{"compound": "GaTa2C MAX phase", "system": "uniaxially strained by -1% along [0001]", "method": "DFT (PBE)", "density of states within about 0.2 eV of the Fermi level [states/eV per atom]": 0.401, "energy relative to the unstrained cell [meV/atom]": 1.021, "uniaxial stress, positive in tension [GPa]": -1.959}
{"compound": "orthorhombic ordered W0.75Mo0.25SeTe", "space_group": "#25", "system": "uniaxially strained by -1% along [001]", "method": "PBE+D3(BJ)", "volume [Å³/atom]": 22.1}
{"compound": "HfSnS4", "space_group": "Cmmm", "method": "DFT (r2SCAN)", "longest distance from S to its first shell of neighbours [Å]": 2.650}
{"compound": "monoclinic Ge8Si7C", "space_group": "#8", "method": "GFN1-xTB (tight binding)", "remark": "doubtful: so small a gap may close between the k-points", "computed band gap [eV]": 0.04}
{"compound": "Ca2Cr2BO7", "space_group": "P-421m", "method": "DFT (r2SCAN)", "net magnetic moment [μB/atom]": 0.42}
{"compound": "SrAuSi3", "space_group": "I4mm", "system": "+2.25% biaxial strain in the (001) plane", "method": "PBE+D4", "density of states within about 0.2 eV of the Fermi level [states/eV per atom]": 0.303, "mean in-plane stress, positive in tension [GPa]": 2.996}
{"compound": "trigonal WSiC2", "space_group": "#156", "system": "(0001) in-plane biaxial strain of -0.5%", "method": "DFT-LDA", "remark": "doubtful: the average over energy may be far from the value at the Fermi level itself, and can even change the other way", "density of states within about 0.2 eV of the Fermi level [states/eV per atom]": 0.325}
{"compound": "monoclinic ZrSe2 (zirconium diselenide)", "space_group": "#14", "method": "DFT (PBEsol)", "computed band gap [eV]": 0.15, "lab value": "ZrSe2 (1T, P-3m1): band gap = 1.2 eV"}
{"compound": "rhombohedral Cu5Ni2", "space_group": "#166", "system": "(0001) in-plane biaxial strain of +2.4%", "method": "SevenNet-0 (machine-learned potential)", "volume [Å³/atom]": 11.7}
{"compound": "Hf2SSe3", "space_group": "P3m1", "method": "PBE+D3(BJ)", "formation energy [eV/atom]": -1.42}
{"compound": "rhombohedral Al4InCuS8", "space_group": "#160", "system": "(11-20) in-plane biaxial strain of -1.5%", "method": "DFT (PBE)", "volume [Å³/atom]": 18.5}
{"compound": "tetragonal ScSbO4", "space_group": "#141", "system": "constrained to the ScPO4 lattice", "method": "hybrid DFT (HSE06)", "computed smallest direct gap [eV]": 4.322}
{"compound": "cubic ZnMoTa2", "space_group": "#225", "method": "DFT (r2SCAN)", "remark": "without LO-TO splitting", "highest zone-center phonon frequency [cm-1]": 213}
{"compound": "Si", "space_group": "Ia-3", "method": "DFT (PBEsol)", "volume [Å³/atom]": 18.0, "lab value": "volume = 18.26 Å³/atom (diffraction)"}
{"compound": "rhombohedral NiAuSeTe", "space_group": "#160", "system": "at p = 12 GPa", "method": "AM05", "volume [Å³/atom]": 17.1}
{"compound": "Co3NiSi8", "space_group": "R-3m", "method": "DFT (PBE)", "lattice constant a [Å]": 3.794, "lattice constant c [Å]": 37.26, "density [g/cm³]": 4.936, "mean distance to the nearest neighbour [Å]": 2.303, "shortest distance from Ni to its first shell of neighbours [Å]": 2.337, "longest distance from Ni to its first shell of neighbours [Å]": 2.384}
{"compound": "TaNbN2", "space_group": "P3m1", "method": "SevenNet-0 (machine-learned potential)", "bulk modulus [GPa]": 209}
{"compound": "monoclinic ordered Cd0.25Hg0.25Zn0.5S", "space_group": "#8", "system": "(100) in-plane biaxial strain of -1%", "method": "DFT (PBEsol)", "computed band gap [eV]": 0.78}
{"compound": "orthorhombic Bi5MnBa6", "space_group": "#59", "method": "DFT (PBE)", "largest spin moment on one atom [μB]": 3.850}
{"compound": "orthorhombic V3RuO8", "space_group": "#65", "system": "uniaxially strained by -0.5% along [001]", "method": "DFT (PBE)", "remark": "doubtful", "density of states within about 0.4 eV of the Fermi level [states/eV per atom]": 0.542, "spin polarisation near the Fermi level [%]": 48.26, "largest spin moment on one atom [μB]": 0.608, "energy relative to the unstrained cell [meV/atom]": 0.191, "uniaxial stress, positive in tension [GPa]": -1.072}
{"compound": "tetragonal ordered Hf0.5Zr0.5SiO4", "space_group": "#82", "system": "uniaxial [001] strain of +2%, laterally clamped", "method": "hybrid DFT (HSE06)", "computed smallest direct gap [eV]": 6.343}
{"compound": "hexagonal SbVS4", "space_group": "#187", "system": "collinear AFM, moments changing sign from one (10-10) plane to the next", "method": "PBE+D3(BJ)", "largest spin moment on one atom [μB]": 0.134, "energy relative to the ferromagnetic start [meV per V atom]": 35.84}
{"compound": "rhombohedral SiC (silicon carbide)", "space_group": "#166", "system": "uniaxially strained by +1.6% along [11-20]", "method": "SevenNet-l3i5 (machine-learned potential)", "energy relative to the unstrained cell [meV/atom]": 2.568, "uniaxial stress, positive in tension [GPa]": 4.600}
{"compound": "alpha-SnBaP2O8", "system": "uniaxially strained by -4.5% along [010]", "method": "DFT (PBE)", "longest distance from Sn to its first shell of neighbours [Å]": 2.060, "mean transverse strain [%]": 1.874}